Task: estimate the MS1 result for BiGaO2S (P4mm).
Answer: E_form -1.21 eV per atom

Q: What does vdW-DF give for the titanium bismuth antimonide Ti2BiSb3 (Fmm2, no. 42) ((001)-plane biaxial strain: +0.5%)?
A: The DOS within ~0.2 eV of EF is 0.429 states/eV per atom, the strain energy is 0.530 meV/atom and the mean in-plane stress σ∥ (positive = tensile) is 0.668 GPa.

Task: estimate the PET-MAD-S 1.6 (machine-learned potential) result for ordered SiAs0.5P0.5 (Amm2, no. 38).
Answer: cell volume per atom 17.1 A^3/atom

Task: estimate the HSE06 result for Zn3STe2 (P3m1, no. 156).
Answer: theoretical Eg^dir 1.281 eV

Q: What does r2SCAN give for the barium copper phosphide Ba2CuP2 (Cmc21, no. 36)?
A: The DOS within ~0.2 eV of EF is 0.587 states/eV per atom.

Task: estimate the HSE06+D3(BJ) result for Mo2Re2S5TeSe2 (Pm, no. 6) (+0.5% [100] uniaxial strain).
Answer: DOS within ~0.4 eV of EF 0.308 states/eV per atom, strain energy 0.199 meV/atom and uniaxial stress (+ tensile, − compressive) 0.761 GPa

Task: estimate the SOGGA result for the rubidium potassium sodium arsenide RbKNaAs (P63mc, no. 186).
Answer: arithmetic mean of the Voigt and Reuss shear moduli 9.82 GPa, aggregate Young's modulus Y (VRH) 24.45 GPa, C11 33.00 GPa, C12 10.93 GPa, C13 8.86 GPa and C33 22.90 GPa

Task: estimate the BEEF-vdW result for intermetallic HfPd2Cu (P4/mmm, no. 123).
Answer: cell volume per atom 16.3 A^3/atom

In the lab, C22H17N (C2) at ambient pressure shows a volume of 9.67 Å³/atom (133 K, diffraction).
Q: What does PET-OMAD-S+D3(BJ) (machine-learned potential) give for C22H17N (C2, no. 5) (P = 2 GPa)?
A: The cell volume per atom is 8.1 A^3/atom.

Q: What does r2SCAN give for intermetallic Ca2Pd6Ga (C2/m, no. 12) (-2% [100] uniaxial strain)?
A: The longest Pd bond length in the first coordination shell is 3.184 Å and the average strain perpendicular to the loading direction is 0.692 %.

Q: What does rVV10 give for C18H12N2Te2 (C2, no. 5)?
A: The electron band mass is 1.12 m_e.

Task: estimate the HSE06 result for SrBiCuS2Se (Cmcm, no. 63) (cell parameters taken from SrYCuS2Se).
Answer: theoretical Eg^dir 2.448 eV